Calculated properties

LuScTiCo3 (space group C2/m) / MACE-MPA-0 (machine-learned potential) / volume: 15 Å^3/atom
zinc-blende boron monophosphide / CHGNet 0.3.0 (machine-learned potential) / volume: 12 Å^3/atom [experiment: volume 11.68 Å³/atom (diffraction)]
anti-CdI2-type ditantalum carbide / MACE-MPA-0 (machine-learned potential) / volume: 14 Å^3/atom [experiment: volume 13.77 Å³/atom (293 K, diffraction)]
CaAg2SiS3Se (space group P1) / r2SCAN+SOC / volume: 22 Å^3/atom
Cr4Ru (space group I4/m), +2% isotropic strain within the (001) plane / DFT (r2SCAN) / volume: 12 Å^3/atom
KNa2Au3BiSb (space group R3m) / DFT-PBEsol / volume: 26 Å^3/atom
Sn2Pb2S2TeSe (space group Pm), +1.2% uniaxial strain along [100] / r2SCAN+rVV10 / volume: 29 Å^3/atom
Al2Se3 (dialuminum triselenide) (space group I4_1md) / DFT-PBEsol / volume: 27 Å^3/atom [experiment: Al2Se3 (Cc): volume 24.63 Å³/atom (diffraction)]